SrCa2 (P4/nmm, no. 129) was studied in r2SCAN, where its interband ε2 (3 eV) equals 1.8 and its interband ε2 (5 eV) equals 2.4.
Ca2CoIrO6 (P-1, no. 2) was studied in r²SCAN+U, where its nearest neighbours (Ir–O) equals 1.92 Å, its nearest neighbours (Co–O) equals 2.05 Å and its nearest neighbours (Ca–O) equals 2.29 Å.
Within HSE06, K2MnGeCl6 (P-1, no. 2) is found to have a sizes of the largest moments within atomic spheres (Mn) of 4.46 μB.
Na3TbTm2Te6 (C2/m, no. 12) was studied in r²SCAN+rVV10 shifted to the HSE06 gap (remark: 4f levels left out), where its theoretical onset above band gap equals 1.14 eV, its onset of direct absorption at 10 per μm equals 3.03 eV, its direct absorption at 589 nm equals 0.00 per μm and its efficiency of an ideal solar cell 0.5 μm thick by direct absorption equals 3.1 %.
When Cd(NH3)2Cl2 (Cmm2) is measured, the refractive index is 1.705 (at 589 nm, greatest principal value, grain immersion in white light). Within r²SCAN+rVV10 shifted to the HSE06 gap, Cd(NH3)2Cl2 (C2/m, no. 12) is found to have a refractive index at 589 nm (at 17° from a) of 1.68, a refractive index at 589 nm (along b) of 1.72 and a refractive index at 589 nm (at 17° from c) of 1.74.
Within r²SCAN+rVV10, C7H5FO2 (P21/c, no. 14) is found to have a volume of 9.8 Å³/atom.
Within r2SCAN, Ti3Pt4As4 (I-42m, no. 121) is found to have a theoretical band gap of 0.96 eV.
C6H13NO4 (P2/c, no. 13) was studied in r²SCAN+rVV10, where its bulk modulus equals 15 GPa.
Within r2SCAN, CaAu6Zn6 (P6/mmm, no. 191) is found to have a width of hyperbolic range of 0.00 eV and a mean interband ε2 from 800 to 2500 nm of 63.
Within HSE06, BaIn2Te4 (P4/nbm) is found to have a theoretical least direct gap of 1.55 eV, a theoretical band gap with spin-orbit coupling of 1.23 eV and a theoretical least direct gap with spin-orbit coupling of 1.30 eV.
Within r2SCAN, Ba3Pd2Sn4 (C2/m, no. 12) is found to have a shear modulus of 19.8 GPa, a Young's modulus of 51.4 GPa, a Poisson ratio of 0.30, a density of 6.26 g/cm³, a hydrostatic bulk modulus of 38.8 GPa and a universal anisotropy index of 0.46.
Within r2SCAN, Cu4NiS4 (I-42m, no. 121) is found to have a resistivity times mean free path along worst axis of 33.6 ×10⁻¹⁶ Ω m².
Cs3Tl2I2Br5 (I4/mmm, no. 139) was studied in r²SCAN+rVV10, where its reflectance (450 nm) equals 9 %, its reflectance (550 nm) equals 13 %, its reflectance (633 nm) equals 13 % and its reflectance (650 nm) equals 12 %.
Cd4ZnS5 (R3m, no. 160) was studied in r2SCAN, where its bulk modulus equals 63 GPa.
Within r2SCAN, Mg2Rh2Si (P4/mbm, no. 127) is found to have a mean Bader basin volume (Mg) of 6.0 Å³, a mean Bader basin volume (Rh) of 26.3 Å³ and a mean Bader basin volume (Si) of 15.0 Å³.
Within r²SCAN+rVV10, KMgZnCl5 (C2/c, no. 15) is found to have an electron mass (along b) of 0.41 m_e, an electron mass (at 8° from the normal to the ab plane) of 0.42 m_e and an electron mass (at 8° from a) of 0.48 m_e.
ThMn2Si2 (I4/mmm, no. 139) was studied in r2SCAN, where its mean interband ε2 from 800 to 2500 nm equals 29.
Within r2SCAN, Hf2WFe5B2 (P4/mbm) is found to have a resistivity times mean free path along worst axis of 112 ×10⁻¹⁶ Ω m².
Within r2SCAN, HfNi9Ga2 (P4/mmm, no. 123) is found to have a states at the Fermi level per eV per atom of its element (Hf 5d) of 0.16, a states at the Fermi level per eV per atom of its element (Ni 3d) of 0.70, a states at the Fermi level per eV per atom of its element (Ga 4s) of 0.029 and a states at the Fermi level per eV per atom of its element (Ga 4p) of 0.10.
Y5Ir2Te2 (Cmce) was studied in r²SCAN+rVV10, where its volume equals 25.8 Å³/atom.
Within r2SCAN, Zr5Ir3 (P63/mcm, no. 193) is found to have a reflectance (450 nm) of 53 %, a reflectance (550 nm) of 56 %, a reflectance (633 nm) of 59 % and a reflectance (650 nm) of 59 %.
YPt3Si (I4mm, no. 107) was studied in r2SCAN, where its absorption of a small sphere in water (400 to 700 nm) equals 16 μm²/μm³ and its absorption of a small sphere in water (700 to 1350 nm) equals 5.2 μm²/μm³.
K2Ce2Se5 (Cmce, no. 64) was studied in r²SCAN+rVV10, where its formation energy equals -1.76 eV/atom.
C2H8INS (P21/c, no. 14) was studied in HSE06, where its theoretical least direct gap equals 5.12 eV, its theoretical band gap with spin-orbit coupling equals 4.94 eV and its theoretical least direct gap with spin-orbit coupling equals 4.94 eV.